Computed values

We ran r2SCAN+rVV10 on Ta2CoS6 [#12] and found that its elastic constant (C44) is 26.1 GPa, its elastic constant (C55) is 16.3 GPa, its elastic constant (C66) is 9.9 GPa, its elastic constant (C15) is 5.0 GPa, its elastic constant (C25) is 1.6 GPa and its elastic constant (C35) is 17.4 GPa.
When tetragonal InTlSe2 is calculated with r2SCAN+rVV10, the elastic constant (C11) is 49.8 GPa, the elastic constant (C12) is 18.8 GPa, the elastic constant (C13) is 18.2 GPa, the elastic constant (C33) is 85.8 GPa, the elastic constant (C44) is 14.3 GPa and the elastic constant (C66) is 13.2 GPa. Experiment gives it a C11 of 42.11 GPa (single crystal, ultrasonic pulse-echo overlap), a C12 of 12.59 GPa (single crystal, ultrasonic pulse-echo overlap), a C13 of 8.93 GPa (single crystal, ultrasonic pulse-echo overlap), a C33 of 83.54 GPa (single crystal, ultrasonic pulse-echo overlap), a C44 of 11.88 GPa (single crystal, ultrasonic pulse-echo overlap) and a C66 of 11.24 GPa (single crystal, ultrasonic pulse-echo overlap).
We ran r2SCAN+rVV10 on C7H6ClNO4S [#2] and found that its elastic constant (C44) is 8.6 GPa, its elastic constant (C55) is 12.7 GPa, its elastic constant (C66) is 10.7 GPa, its elastic constant (C14) is -4.4 GPa, its elastic constant (C15) is -10.8 GPa and its elastic constant (C16) is 9.8 GPa.
We ran r2SCAN+rVV10 on BiAsS3 [#62] and found that its elastic constant (C11) is 25.3 GPa, its elastic constant (C12) is 17.7 GPa, its elastic constant (C13) is 20.0 GPa, its elastic constant (C22) is 98.9 GPa, its elastic constant (C23) is 20.6 GPa and its elastic constant (C33) is 53.4 GPa.
We ran r2SCAN+U on CrTlF4 [#15] and found that its elastic constant (C46) is -12.3 GPa.
When C6H8O6U [#2] is calculated with r2SCAN+rVV10, the elastic constant (C45) is 2.7 GPa, the elastic constant (C46) is 4.9 GPa and the elastic constant (C56) is 4.4 GPa.
When EuKSiS4 [#4] is calculated with DFT (r2SCAN), the elastic constant (C44) is 8.5 GPa, the elastic constant (C55) is 11.4 GPa, the elastic constant (C66) is 16.3 GPa, the elastic constant (C15) is -7.5 GPa, the elastic constant (C25) is -0.7 GPa and the elastic constant (C35) is -0.8 GPa.
When Na4Li5B3O9 [#15] is calculated with DFT (r2SCAN), the elastic constant (C44) is 13.4 GPa, the elastic constant (C55) is 43.7 GPa, the elastic constant (C66) is 28.0 GPa, the elastic constant (C15) is -6.9 GPa, the elastic constant (C25) is 1.7 GPa and the elastic constant (C35) is -22.9 GPa.
When NbSr7Si2N9 [#11] is calculated with DFT (r2SCAN), the elastic constant (C11) is 157 GPa, the elastic constant (C12) is 53.3 GPa, the elastic constant (C13) is 76.1 GPa, the elastic constant (C22) is 177 GPa, the elastic constant (C23) is 39.9 GPa and the elastic constant (C33) is 169 GPa.
We ran DFT (r2SCAN) on YKSiS4 [#4] and found that its elastic constant (C11) is 77.2 GPa, its elastic constant (C12) is 14.8 GPa, its elastic constant (C13) is 12.3 GPa, its elastic constant (C22) is 70.4 GPa, its elastic constant (C23) is 9.1 GPa and its elastic constant (C33) is 40.0 GPa.
When CoLi2Cl4 [#10] is calculated with r2SCAN+U, the elastic constant (C46) is -2.9 GPa.
When Sn3Ru4Ti [#139] is calculated with DFT (r2SCAN), the elastic constant (C11) is 332 GPa, the elastic constant (C12) is 159 GPa, the elastic constant (C13) is 136 GPa, the elastic constant (C33) is 353 GPa, the elastic constant (C44) is 82.8 GPa and the elastic constant (C66) is 104 GPa.
When V2Ti3Ge3 [#193] is calculated with DFT (r2SCAN), the elastic constant (C11) is 289 GPa, the elastic constant (C12) is 132 GPa, the elastic constant (C13) is 36.1 GPa, the elastic constant (C33) is 319 GPa and the elastic constant (C44) is 79.2 GPa.
When Ga2Ir2Ca [#129] is calculated with DFT (r2SCAN), the elastic constant (C11) is 178 GPa, the elastic constant (C12) is 91.6 GPa, the elastic constant (C13) is 120 GPa, the elastic constant (C33) is 188 GPa, the elastic constant (C44) is 33.5 GPa and the elastic constant (C66) is 41.6 GPa.
We ran DFT (r2SCAN) on Ag3Al4 [R-3m] and found that its elastic constant (C11) is 138 GPa, its elastic constant (C12) is 75.1 GPa, its elastic constant (C13) is 74.6 GPa, its elastic constant (C33) is 188 GPa, its elastic constant (C44) is 48.0 GPa and its elastic constant (C14) is 8.2 GPa.
When AuNbTi2 [#123] is calculated with DFT (r2SCAN), the elastic constant (C11) is 187 GPa, the elastic constant (C12) is 149 GPa, the elastic constant (C13) is 115 GPa, the elastic constant (C33) is 211 GPa, the elastic constant (C44) is 63.9 GPa and the elastic constant (C66) is 59.7 GPa.
When Ga3Ru4Sc [#47] is calculated with DFT (r2SCAN), the elastic constant (C11) is 302 GPa, the elastic constant (C12) is 142 GPa, the elastic constant (C13) is 141 GPa, the elastic constant (C22) is 329 GPa, the elastic constant (C23) is 131 GPa and the elastic constant (C33) is 329 GPa.
When Ag6TeO6 [#148] is calculated with DFT (r2SCAN), the elastic constant (C11) is 106 GPa, the elastic constant (C12) is 53.0 GPa, the elastic constant (C13) is 63.9 GPa, the elastic constant (C33) is 68.0 GPa, the elastic constant (C44) is 24.0 GPa and the elastic constant (C14) is 17.2 GPa.
We ran DFT (r2SCAN) on Ca3Si8P14 [#14] and found that its elastic constant (C46) is -8.1 GPa.
When V2CaO4 [#11] is calculated with r2SCAN+U, the elastic constant (C46) is -1.3 GPa.
When CuCaO2 [#65] is calculated with DFT (r2SCAN), the elastic constant (C44) is 4.3 GPa, the elastic constant (C55) is 39.2 GPa and the elastic constant (C66) is 43.5 GPa.
When In2Ag3Sr2 [#63] is calculated with DFT (r2SCAN), the elastic constant (C11) is 71.8 GPa, the elastic constant (C12) is 27.8 GPa, the elastic constant (C13) is 39.8 GPa, the elastic constant (C22) is 85.7 GPa, the elastic constant (C23) is 33.0 GPa and the elastic constant (C33) is 72.7 GPa.
When Pd8Mn2Te [#12] is calculated with DFT (r2SCAN), the elastic constant (C44) is 62.5 GPa, the elastic constant (C55) is 26.0 GPa, the elastic constant (C66) is 53.7 GPa, the elastic constant (C15) is -20.8 GPa, the elastic constant (C25) is -5.2 GPa and the elastic constant (C35) is 14.6 GPa.
When La2SiO4CN2 [#2] is calculated with DFT (r2SCAN), the elastic constant (C11) is 208 GPa, the elastic constant (C12) is 70.4 GPa, the elastic constant (C13) is 61.4 GPa, the elastic constant (C22) is 185 GPa, the elastic constant (C23) is 56.6 GPa and the elastic constant (C33) is 179 GPa.